Simulation summary

| compound | symmetry | system | method | result | measured |
|---|---|---|---|---|---|
| Cu₂HgSiSe₄ | I4̄2m, #121 | -1.5% biaxial strain in the (001) plane | hybrid DFT (HSE06) | computed smallest direct gap 1.118 eV; strain energy per atom 2.485 meV/atom; average in-plane stress (tensile positive) -1.179 GPa | - |
| Ag₂CdGeS₄ | I4̄, #82 | +1.5% biaxial strain in the (001) plane | hybrid DFT (HSE06) | computed smallest direct gap 1.960 eV; strain energy per atom 1.590 meV/atom; average in-plane stress (tensile positive) 0.718 GPa | unstrained Ag2CdGeS4 (Pna21): band gap 2.32 eV (UV/vis/NIR diffuse reflectance) |
| ZnCd₄S₂Se₃ | Imm2, #44 | - | DFT (PBEsol) | computed smallest direct gap 0.699 eV | - |
| GaAl₃PAs₃ | Amm2, #38 | -1.5% biaxial strain in the (001) plane | hybrid DFT (HSE06) | computed smallest direct gap 2.074 eV | - |